We ran DFT (PBEsol) on GdS [No. 225] and found that its net magnetization is 0.00 Bohr magnetons per atom.
When 21R-SiC (uniaxially strained by -0.75% along [0001]) is calculated with DFT (PBEsol), the calculated E$_{gap}$ is 1.70 eV. In the lab, unstrained SiC (21R, R3m) shows a band gap of 2.85 eV (indirect, exciton energy gap (exciton binding energy not added), low temperature, optical absorption and luminescence).
When Zr$_{3}$TiO$_{8}$ [No. 121] (+1% equibiaxial strain in (001)) is calculated with PET-OMat-S (machine-learned potential), the energy difference ΔE with respect to the unstrained lattice is 3.219 meV atom⁻¹ and the average in-plane normal stress (+ tensile, − compressive) is 4.504 GPa.
We ran DFT (PBEsol) on IrNiSi2 [Pmn21] and found that its N(E$_{F}$) is 0.167 states/eV per atom.
When ZrO$_{2}$ [No. 29] is calculated with LAK, the calculated min. direct gap is 4.641 eV. Experimentally, ZrO2 (monoclinic, P21/c) has a smallest direct gap of 5.3 eV (electron energy loss spectroscopy).
We ran DFT-LDA on Pb$_{2}$BiNbO$_{6}$ [No. 123] (remark: doubtful: it includes the strain energy of another functional's geometry) and found that its heat of formation is -1.72 eV atom⁻¹.
When SnGeO$_{2}$ [No. 8] is calculated with rev-vdW-DF2, the CBM effective mass is 0.44 m_e.
When Mo$_{6}$SnS$_{8}$ [No. 148] (uniaxially strained by -0.8% along [0001]) is calculated with DFT (PBEsol), the mean transverse strain ε$_{trans}$ is 0.297 %.
We ran rigid-ion Morse (force field) on Sr$_{2}$TiSnO$_{6}$ [No. 225] (under 6 GPa pressure) and found that its cell volume per atom is 12.3 Å^3/atom.
We ran rev-vdW-DF2 on WMoSe3Te [P3m1] and found that its cell volume per atom is 21.7 Å^3/atom.
We ran DFT (r2SCAN) on Li$_{3}$CuV$_{4}$O$_{12}$ [No. 5] and found that its net magnetization is 0.00 Bohr magnetons per atom.
We ran DFT-LDA on Fe$_{3}$Pt$_{2}$Ni$_{3}$ [No. 99] (remark: doubtful) and found that its net magnetization is 1.33 Bohr magnetons per atom.